- AlB2-type hafnium diboride, sheared by +3% between the [1-100] and [11-20] axes: LDA average DOS within approximately ±0.2 eV of the Fermi level 0.097 states/eV per atom, strain energy per atom 7.700 meV per atom, shear stress τ 8.653 GPa
- B1 calcium monotelluride, under 1.5 GPa: rev-vdW-DF2 reciprocal of the direction-averaged inverse hole effective mass 0.307 m_0
- tetragonal Ta2TiC3 (I4/mmm, #139): PBE E_f -0.78 eV/atom
- gold (Au), under 4 GPa: PBE average DOS within approximately ±0.2 eV of the Fermi level 0.277 states/eV per atom, average electron speed at the Fermi level 13.57 10⁵ m/s, ħω_p (directional average) 9.078 eV, ρ0λ averaged over transport directions 8.234 10⁻¹⁶ Ω m² [experiment: Au (Fm-3m) at ambient pressure: plasma energy 9.03 eV (Drude fit by eye to infrared optical constants)]
- ZnSiN2 (R3m), +4.5% biaxial strain in the (11-20) plane: HSE06@PBE theoretical direct band gap 1.617 eV
- tetragonal ordered CdS0.5Se0.5 (P-4m2, #115), +2% uniaxial deformation along [001]: PBEsol lattice parameter a 4.181 Å, c lattice constant 6.076 Å, ρ_calc 5.251 g cm⁻³, average nearest-neighbor distance ⟨dNN⟩ 2.564 Å, shortest center-to-vertex distance in the Se coordination polyhedron 2.627 Å, first-shell Se bond distance (max.) 2.627 Å
- trigonal InGaAlP3 (P3m1, #156): HSE03 theoretical direct band gap 1.792 eV
- antifluorite dipotassium selenide: PBEsol K0 18 GPa
- stishovite (silicon(IV) oxide) (P42/mnm, #136): PBEsol volume 7.9 A^3/atom [experiment: volume 7.79 Å³/atom (diffraction)]
- hcp Re (P63/mmc), +1.5% biaxial strain in the (10-10) plane: vdW-DF-C09 average DOS within approximately ±0.2 eV of the Fermi level 0.797 states/eV per atom, ħω_p (directional average) 7.706 eV, ρ0λ averaged over transport directions 5.901 10⁻¹⁶ Ω m², strain energy per atom 14.01 meV per atom, mean in-plane normal stress in the tension-positive convention 9.993 GPa
- Pt2Ga3 (P-3m1): PBEsol volume 16.3 A^3/atom [experiment: volume 15.95 Å³/atom (diffraction)]
- cubic ordered Li2Te0.25S0.75 (Pm-3m, #221): PBEsol ρ_calc 2.301 g cm⁻³, average nearest-neighbor distance ⟨dNN⟩ 2.515 Å, lattice parameter a 5.863 Å, average distance between S and its 8 nearest neighbours 2.503 Å, average distance between Te and its 8 nearest neighbours 2.653 Å
- InAlP2 (P-4m2), -2.4% uniaxial strain along [100]: PBE strain energy per atom 4.501 meV per atom, axial stress under uniaxial loading (tensile positive) -2.571 GPa
- A15 Mo3Al: BLYP E_f -0.24 eV/atom
- rock-salt calcium monosulfide, -1.2% uniaxial deformation along [001]: HSE06@PBE theoretical Eg 3.46 eV [experiment: unstrained CaS (Fm-3m): band gap 4.4 eV (indirect)]
- trigonal RhCu (P3m1, #156), in the unit cell of AlCu: PBEsol phonon-limited in-plane resistivity ρab at 300 K 13.79 micro-ohm cm, 300 K lattice-scattering resistivity along c 19.13 micro-ohm cm, electron-phonon coupling constant λ 0.327, electron mean free path λ (300 K) 5.566 nm
- trigonal TiZr2N3 (P-3m1, #164), in the unit cell of HfZr2N3: PBEsol average DOS within approximately ±0.2 eV of the Fermi level 0.373 states/eV per atom, ħω_p (directional average) 6.928 eV, intraband plasma frequency ωp (E ∥ ab) 6.804 eV, ωp ∥ c 7.170 eV, ρ0λ averaged over transport directions 7.825 10⁻¹⁶ Ω m², ρλ perpendicular to the c-axis 7.848 10⁻¹⁶ Ω m²
- tetragonal AlBP2 (P-4m2, #115): PBE+D3 volume 15.8 A^3/atom
- trigonal GaBPSb (P3m1, #156): PBEsol+D3(BJ) me* 0.32 m_0
- cubic ZrNi2Ga (Fm-3m, #225), in the unit cell of TiNi2Ga: LDA magnetic moment per atom 0.00 μ_B/atom
- KZnAs (P63/mmc), +1.5% uniaxial strain along [0001], other dimensions held: PET-OMat-S (machine-learned potential) strain energy per atom 0.734 meV per atom, axial stress under uniaxial loading (tensile positive) 0.554 GPa
- cubic GaB3P4 (P-43m, #215): PET-OMat-S (machine-learned potential) aggregate compressional wave velocity VP 8.723 km/s, transverse elastic wave velocity in the polycrystal 5.362 km/s, θD from elastic constants 733.6 K
- rhombohedral ordered Hf0.5Zr0.5C (R-3m, #166): PBEsol (remark: without LO-TO splitting) ω_max(Γ) 680 cm^-1
- indium monophosphide (InP): PBEsol G_VRH 31.92 GPa, aggregate Young's modulus Y (VRH) 82.46 GPa, elastic stiffness constant C11 93.02 GPa, elastic stiffness constant C12 52.40 GPa, elastic stiffness constant C44 43.23 GPa, Hill-averaged Poisson ratio 0.292 [experiment: shear modulus 34.3 GPa (isotropic average of measured elastic constants), Young's modulus 93.8 GPa (zincblende, isotropic polycrystal average), C11 101.1 GPa, C12 57.6 GPa (single crystal, 298 K), C44 46 GPa (single crystal, 298 K), Poisson's ratio 0.369 (zincblende, single crystal, 300 K, stress and transverse strain within {111} plane, from measured elastic constants, ultrasonic wave velocities)]
- cubic AuIn2 (Fm-3m, #225), +1.6% equibiaxial strain in (001): PET-OMat-S (machine-learned potential) strain energy per atom 2.872 meV per atom, mean in-plane normal stress in the tension-positive convention 1.043 GPa
- aluminium nitride (AlN), +1% equibiaxial strain in (10-10): MEAM (force field) strain energy per atom 1.954 meV per atom, mean in-plane normal stress in the tension-positive convention 2.972 GPa
- B2NP (Pmc21): WC volume 8.6 A^3/atom
- L12 ZrIr3 (Pm-3m): PBEsol average DOS within approximately ±0.2 eV of the Fermi level 0.691 states/eV per atom, average electron speed at the Fermi level 5.212 10⁵ m/s, G_VRH 166.5 GPa, aggregate Young's modulus Y (VRH) 421.1 GPa, elastic stiffness constant C11 444.8 GPa, elastic stiffness constant C12 224.9 GPa
- NaLi2As (Fm-3m): PBEsol minimum optical phonon frequency ω_min at the Γ point (imaginary modes negative) 154.5 cm^-1, average electronic part of the relative permittivity 7.936, directionally averaged lattice thermal conductivity κL at 300 K 4.631 W/m·K, average κL at 300 K (isotopically pure) 4.721 W/m·K, static refractive index n(0) averaged over directions 2.817, signed birefringence (nε − nω) 0.000
- orthorhombic TaVN2 (Pmm2, #25), in the unit cell of TaNbN2: r2SCAN average nearest-neighbor distance ⟨dNN⟩ 2.222 Å, average V-site bond length (6 nearest neighbors) 2.227 Å
- cubic TiNiSi (F-43m, #216): LDA minimum optical phonon frequency ω_min at the Γ point (imaginary modes negative) 311.1 cm^-1
- cubic Sc4Cu3Au (Im-3m, #229): AM05 theoretical Eg 0.00 eV